Simulation summary

Within HSE, a neutral tellurium vacancy in Y₂PTe (R-3m, #166) (28-atom cell, from the pure elements) (remark: doubtful: it includes the strain energy of another functional's geometry) is found to have a defect formation enthalpy ΔHf of 3.9 eV.

Within r2SCAN+SOC, a (11-20)-oriented surface of Y₂SnC (P6₃/mmc, #194) (9.0 Å film) is found to have a calculated bandgap of 0.0 eV.

A (100)-oriented surface of CuSbSe (Pmn2₁, #31) (7.7 Å film) was studied in GGA-PBEsol, where its density of electronic states g(E) within roughly 0.2 eV on either side of the Fermi level equals 0.326 states/eV per atom.

Within GGA-PBEsol, neutral lanthanum on the bismuth site (site 1 of 2) in LaBi₂AlO₆ (R3, #146) (30-atom cell, from the pure elements) is found to have a defect formation enthalpy ΔHf of -5.3 eV.

Within r²SCAN, neutral sodium on the aluminum site in NaAlPb₂O₆ (R3, #146) (40-atom cell) is found to have a total spin magnetic moment of the cell of 2 μB and a maximum local spin moment of 0.505 μB.

The (11-20) surface of MgCdHg2Te4 (R3m) (11.5 Å film) was studied in HSE, where its calculated min. direct gap equals 1.587 eV.

Within OFR2, the (100) surface of AuCu3 (I4/mmm) (3.7 Å film) is found to have a density of electronic states g(E) within roughly 0.2 eV on either side of the Fermi level of 0.348 states/eV per atom.

A (010)-oriented surface of ScIn₄N₅ (Cm, #8) (3.5 Å film) was studied in HSE, where its calculated bandgap equals 2.0 eV.

A (100)-oriented surface of Sc₃Mo₄ (I4/mmm, #139) (4.8 Å film) was studied in HSE (remark: doubtful: it includes the strain energy of another functional's geometry), where its γ_surf equals 2.2 J/m².

Within MACE-MPA-0 (machine-learned potential), a thallium-on-gallium substitution in La₂Au₄GaGe₃ (P-4m2, #115) (1 in 4) is found to have a substitution energy of 1.1 eV.

TiV₃Mo₈ (P-4m2, #115) was studied in GGA-PBEsol, where its magnetic moment equals 0.1 μB/atom.

A fluorine-on-nitrogen substitution (site 6 of 6) in Hf₄Zr₃CN₆ (Cm, #8) (1 in 18) was studied in GGA-PBEsol, where its density of electronic states g(E) within roughly 0.4 eV on either side of the Fermi level equals 0.302 states/eV per atom.

Within r2SCAN+SOC, neutral silicon on the germanium site in VW₂GeSi₅ (I4mm, #107) (36-atom cell, from the pure elements) (remark: doubtful: it includes the strain energy of another functional's geometry) is found to have a defect formation enthalpy ΔHf of -0.6 eV.

A (010)-oriented surface of Y₂PdGe (Amm2, #38) (11.6 Å film) was studied in rMS-RPBEl, where its electron work function equals 3.1 eV.

Within HSE, γ-GaSe is found to have a calculated max. energy gap near EF of 1.849 eV and a calculated energy gap between occupied and unoccupied states of 1.849 eV. Experiment gives it a band gap of 2.0 eV.

Sc₃CuAg₂Se₆ (P-31m, #162) was studied in HSE, where its calculated bandgap equals 1.4 eV.